1. W₃Ta₂HfC₆ (space group P4/mmm): PET-MAD-S 1.6 (machine-learned potential) C44 96.07 GPa, Poisson's ratio νH in the Hill approximation 0.297, longitudinal sound velocity vl (polycrystalline) 5.810 km s⁻¹, S-wave velocity of the polycrystalline material 3.119 km s⁻¹, ΘD (elastic) 468.5 K
2. HgCl₃ (space group C2): DFT (PBEsol) theoretical bandgap energy 2.28 eV
3. Ga₄InSb₅ (space group R3m), at a pressure of 6 GPa: vdW-DF2 theoretical bandgap energy 0.00 eV
4. CoCu₂I₄ (space group I4̄2m): HISS theoretical bandgap energy 3.18 eV
5. Zn2GeSiP4 (space group I-4): DFT (PBEsol) bulk modulus K 88 GPa
6. TbRu2B2 (space group I4/mmm), -1.5% uniaxial strain along [110]: DFT (PBEsol) lowest optical phonon frequency at Γ (imaginary shown as negative) 101.1 1/cm
7. RuLa (space group Pm3̄m): HSEsol+SOC Poisson's ratio νH in the Hill approximation 0.359, longitudinal sound velocity vl (polycrystalline) 4.045 km s⁻¹, S-wave velocity of the polycrystalline material 1.899 km s⁻¹, ΘD (elastic) 228.5 K
8. TlSiS₃ (space group P3̄1m): PET-OMat-S+D3(BJ) (machine-learned potential) C44 4.92 GPa, Poisson's ratio νH in the Hill approximation 0.279
9. Cd₄Hg₂SeTe₅ (space group P3m1): MACE-MPA-0 (machine-learned potential) (remark: without LO-TO splitting) highest phonon wavenumber at q = 0 (without LO–TO splitting) 165 1/cm
10. TaMoSe2Te2 (space group P3m1), -0.8% biaxial strain in the (0001) plane: HSE06 hybrid DFT theoretical bandgap energy 0.00 eV
11. SnGeO4 (space group I41md): DFT (PBEsol) maximum phonon frequency at Γ (simulation cell) 797.0 1/cm, enthalpy of mixing ΔH_mix from the P42/mnm end members GeO₂ and SnO₂ 44.04 meV/atom
12. barium dioxide (space group C2/m): SCAN volume per atom 16.5 Å3/atom; vs experiment: BaO2 (I4/mmm): volume 16.52 Å³/atom (diffraction)